DFT results

Mo2Co5Rh (space group Amm2) by HISS -> calculated band gap 0.00 eV
monoclinic BLaS₃ (space group C2/m, No. 12), silicon on the boron site, 1 out of 8 by HSE06 -> calculated widest DOS gap near the Fermi level EF 2.632 eV, calculated electronic gap between occupied and empty levels 0.000 eV [experimental value: undoped BLaS3 (Pna21): band gap 3.18 eV]
trigonal HfN₆Nb₂V₃ (space group P3m1, No. 156), neutral antisite hafnium on the vanadium sublattice (site 2 of 3), supercell size: 48 atoms, reference: pure elements by PBEsol -> defect formation energy -1.17 eV
tetragonal AlMoRu (space group I4mm, No. 107), (110) face, 10.4-Å-thick slab by PBEsol -> specific surface energy 2.67 J/m2
orthorhombic iron(II) sulfate (space group Pmn2₁, No. 31) by HSE06 (remark: not the ground state) -> calculated widest DOS gap near the Fermi level EF 4.106 eV, calculated electronic gap between occupied and empty levels 4.106 eV, maximum atom-resolved spin moment 3.616 Bohr magnetons [experimental value: FeSO4 (CrVO4 type, Cmcm): ordered moment 4.1 μB (for Fe)]
SrCa3O4 (space group Pm-3m), K substituting for Sr, 1 in 4 by r2SCAN+D3(BJ) -> calculated widest DOS gap near the Fermi level EF 3.857 eV, calculated electronic gap between occupied and empty levels 0.000 eV
tetragonal Co₂Ge₂Y (space group P4/nmm, No. 129), (100) face, 4.0-Å-thick slab by HSE06 -> work function 4.08 eV
trigonal S₂SeZn₃ (space group P31m, No. 157), (101̄0) face, 17.3-Å-thick slab by HSE06 -> specific surface energy 0.35 J/m2
orthorhombic BaCuScTe₃ (space group Cmcm, No. 63) by MACE-MPA-0 (machine-learned potential) -> ΔEf -1.18 eV per atom
orthorhombic Al₂As₂GaP (space group Immm, No. 71) by r2SCAN -> calculated band gap 0.00 eV
trigonal AlIn₅Sb₆ (space group P31m, No. 157) by LDA -> calculated band gap 0.00 eV
Ni5Zn4In (space group P4/mmm), neutral Ni vacancy (site 3 of 3), 40-atom cell by r2SCAN -> mean radial displacement of the defect's first coordination shell (positive outward) -0.035 Å, maximum displacement of a host atom from its unrelaxed position 0.093 Å